Simulation summary

HSE06 hybrid DFT gives SrZn$_2$N$_2$ [P-3m1, no. 164] a theoretical E$_g$^dir of 1.65 eV, a theoretical SOC-corrected band gap of 1.65 eV, a calculated density of 6.09 g/cm³ and an E$_{compound}$ − E$_{competing}$ phases of 14 meV per atom. When it is measured, the band gap is 1.6 eV (powder).

HSE06 hybrid DFT predicts that Zn$_2$GeS$_4$ [I-42m, no. 121] has a min[E$_{CB2}$(k) − E$_{CB1}$(k)] for k near the CBM (HSE06, up to 5 eV) of 0.69 eV.

r2SCAN, for the best-conducting or the mean polarisation predicts that La3Ni2Ga3 [Cmcm] has a lowest plasmon energy (best-conducting or mean polarization) of 12.87 eV.

r2SCAN meta-GGA predicts that Li$_2$Ni$_2$C [P4/mmm, no. 123] has a calculated density of 4.33 g/cm³, an E$_{compound}$ − E$_{competing}$ phases of 30 meV per atom, a cohesive energy E$_c$ of 4.07 eV per atom and a DOS(E$_F$) of 0.37 per eV per atom.

r2SCAN meta-GGA predicts that TiWN2 [P4/mmm] has a rigidity modulus of 129 GPa and an E of 343 GPa.

r2SCAN+rVV10 predicts that ScInS$_3$ [Cmc2$_1$, no. 36] has a compression modulus of 40 GPa.

r2SCAN+rVV10 predicts that Mg$_2$HgS$_3$ [Cmc2$_1$, no. 36] (temperature: 300) has a phonon thermal conductivity along the c axis at 300 K from r2SCAN Boltzmann transport calculations of 2.88 W/m-K.

r2SCAN meta-GGA predicts that Cu2InSe3 [Cc] has a V/N of 23.0 Å^3/atom.

r2SCAN+rVV10 gives Al2AsP [P-4m2] a V/N of 21.5 Å^3/atom.

r2SCAN meta-GGA gives La3Pd7Ge4 [Immm] a heat of formation of -0.81 eV per atom.

PBE0 predicts that HfO2 [Pca21] has an ε$_{inf}$ of 4.40, a frequency of the lowest Γ-point optical mode of 123 1/cm and a maximum zone-center phonon frequency with LO-TO splitting of 795 1/cm. Experiment gives HfO2 (phase not stated) an electronic permittivity of 4 (refractive index squared).

r2SCAN+rVV10 gives SrZr(BO$_3$)$_2$(01-12) [R-3, no. 148] an ionization potential of 7.54 eV.